cubic strontium difluoride (space group Fm-3m, no. 225) | DD-RSH-CAM with spin-orbit coupling | calculated band-gap energy: 13.09 eV
PaNi2Al3 (space group P6/mmm) | r²SCAN | heat of formation: -0.60 eV atom⁻¹
MoBe intermetallic (space group Cmcm, no. 63) | r²SCAN | shear modulus: 167 GPa | modulus of elasticity in tension: 401 GPa
gallium mononitride | r²SCAN | D_calc: 6.11 g cm⁻³ | E_compound − E_competing phases: -645 meV per atom | cohesive energy: 4.47 eV atom⁻¹; vs experimental value: density = 6.085 g/cm³ (wurtzite), cohesive energy = 4.48 eV per atom (wurtzite)
barium aluminum hydride BaAlH2 (space group R-3m, no. 166) | r²SCAN | cell volume per atom: 19.8 Å³ per atom
kalsilite (KAlSiO4) (space group P63, no. 173) | r²SCAN | D_calc: 2.61 g cm⁻³ | cohesive energy: 5.95 eV atom⁻¹; vs experimental value: density = 2.618 g/cm³ (kalsilite, 298 K, X-ray diffraction)
cesium lithium scandium fluoride Cs2LiScF6 (space group Fm-3m, no. 225) | r²SCAN | optical dielectric constant calculated with r2SCAN: 2.37
rubidium chromium chloride RbCrCl3 (space group C2/c, no. 15) | r²SCAN+U+rVV10 | calculated minimum vertical gap between the valence and conduction bands: 1.61 eV
chromium oxide Cr5O12 (space group Pbcn, no. 60) | r²SCAN+U | maximum atomic magnetic moment μ_max: 2.27 μB | magnetic polarization J: 0.00 T | energy of the lowest non-ferromagnetic order relative to the ferromagnetic state: -20 meV per magnetic atom
NaPd3Si2 (space group Imm2) | r²SCAN | bulk modulus B_0: 115 GPa
potassium copper arsenide KCu4As2 (space group R-3m, no. 166) | PBE | heat of formation: -0.18 eV atom⁻¹
O12 Si1 Ta4 (space group I-4, no. 82) | PET-OMAD | isochore slope dP/dT at room temperature computed with a machine-learned force field: 0.57 MPa/K
cesium lanthanum sulfide CsLaS2 (space group R-3m, no. 166) | r²SCAN | cell volume per atom: 32.9 Å³ per atom
calcium iron oxide CaFe11O16 (space group P1, no. 1) | r²SCAN+U | D_calc: 4.85 g cm⁻³ | E_compound − E_competing phases: 25 meV per atom
antimony sesquioxide (space group P321, no. 150) | r²SCAN+rVV10 | cell volume per atom: 22.0 Å³ per atom; vs experimental value: Sb2O3 (Fd-3m): volume = 17.34 Å³/atom (diffraction)
trilithium tantalate (space group C2/c, no. 15) | r²SCAN | D_calc: 5.95 g cm⁻³ | E_compound − E_competing phases: 9 meV per atom | cohesive energy: 5.71 eV atom⁻¹
arsenious oxide (space group P21/c, no. 14) | PBE | heat of formation: -1.20 eV atom⁻¹; vs experimental value: As4O6 (octahedral, Fd-3m): formation enthalpy = -1313.9 kJ/mol, or -1.3618 eV/atom (298 K)
brownmillerite Sr2Fe2O5 (space group Ima2, no. 46) | r²SCAN+U | current spin polarization along the optimal direction: 0.0 % | maximal altermagnetic spin-splitting energy: 0.00 eV | average altermagnetic spin splitting: 0.000 eV | energy by which the lowest altermagnetic ordering is favored over its best non-AM competitor: -31.6 meV per magnetic atom
As2 Ba2 Cs3 I1 (space group C2/c, no. 15) | PBE | D_calc: 3.51 g cm⁻³ | E_compound − E_competing phases: 58 meV per atom | cohesive energy: 2.56 eV atom⁻¹
copper iron hafnium sulfide Cu2FeHfS4 (space group Pc, no. 7) | r²SCAN | cell volume per atom: 18.9 Å³ per atom
La6Si3Te14 (space group P3) | r²SCAN+rVV10 | heat of formation: -1.24 eV atom⁻¹
MnWICl4 (space group C2) | r²SCAN+U | maximum atomic magnetic moment μ_max: 4.36 μB | magnetic polarization J: 0.00 T | energy of the lowest non-ferromagnetic order relative to the ferromagnetic state: -181 meV per magnetic atom
barium zinc gallium silicide Ba3Zn2Ga3Si (space group P-6m2, no. 187) | r²SCAN | D_calc: 5.14 g cm⁻³ | E_compound − E_competing phases: 65 meV per atom | cohesive energy: 2.89 eV atom⁻¹ | density of states at the Fermi level: 0.79 per eV per atom
MgAu3 intermetallic (space group I4/mmm, no. 139) | r²SCAN | heat of formation: -0.40 eV atom⁻¹